orthorhombic C2 N2 S1 [Cmce, #64] / HSE06+D3 / mean electron effective mass: 1.34 m_e
tetragonal Cr3 Hf1 N2 [P4mm, #99] / r²SCAN (remark: doubtful) / transverse speed of sound in a polycrystal: 4.092 km/s / elastic Debye temperature: 590.7 K
orthorhombic Co2 Ni1 Pt2 [Imm2, #44], -2.25% isotropic strain within the (001) plane / TM / net magnetic moment: 1.00 μB/atom
trigonal Mo2 N4 Nb1 Ti1 [P-3m1, #164], in the HfNbMo2N4 lattice / r²SCAN / mean distance to the nearest neighbour: 2.172 Å / mean distance from the Ti site to its 6 nearest neighbours: 2.208 Å
orthorhombic Al8 Rh1 Ta2 Ti1 [Pmm2, #25] / PET-OMat-S (machine-learned potential) / bulk modulus: 128 GPa
epsilon-Bi2O3 [Pccn], -1.2% biaxial strain in the (001) plane / CHGNet 0.3.0 (machine-learned potential) (remark: doubtful: it relaxed to a cell whose proportions differ from the given one's by over 8%) / volume: 19.7 Å³/atom; vs expt.: unstrained Bi2O3 (Pccn): volume = 17.62 Å³/atom (293 K, diffraction)
tetragonal Ga1 Li2 Se4 Tl1 [I-42m, #121] / PET-MAD-S 1.6 (machine-learned potential) / formation energy: -0.90 eV/atom
trigonal Al6 As1 P2 Sb3 [P3m1, #156] / r²SCAN / volume: 25.2 Å³/atom
hexagonal Pb2 V1 [P6_222, #180] / rMS-RPBEl (remark: not the ground state) / density of states within about 0.2 eV of the Fermi level: 0.955 states/eV per atom / spin polarisation near the Fermi level: 34.57 % / largest spin moment on one atom: 2.734 μB
hexagonal Sb2Te [P-3m1, #164] / r²SCAN-L / calculated band gap: 0.00 eV
hexagonal Co2 Si1 [P6_3/mmc, #194] / PBEsol / formation energy: -0.47 eV/atom; vs expt.: Co2 Si1 (Pnma): formation enthalpy = -115.9 kJ/mol (298 K)
tetragonal Cl3 Cu1 Li2 [I4/mmm, #139] / PBEsol (remark: without LO-TO splitting) / highest zone-center phonon frequency: 270 cm-1
orthorhombic Ag5 Si1 [Amm2, #38], uniaxial strain ∥ [100]: +2% / SCC-DFTB (tight binding) / density of states within about 0.2 eV of the Fermi level: 0.385 states/eV per atom / energy relative to the unstrained cell: 2.237 meV/atom / uniaxial stress, positive in tension: 1.892 GPa
tetragonal Pb5 Sn3 [P4/mmm, #123] / r²SCAN / bulk modulus: 47 GPa
Zr6MoWN12 [Cm], +0.5% uniaxial strain along [010] / PET-MAD-S 1.6 (machine-learned potential) / energy relative to the unstrained cell: 0.340 meV/atom / uniaxial stress, positive in tension: 1.711 GPa
InAl5B2N8 [P3m1] / LDA / calculated band gap: 1.18 eV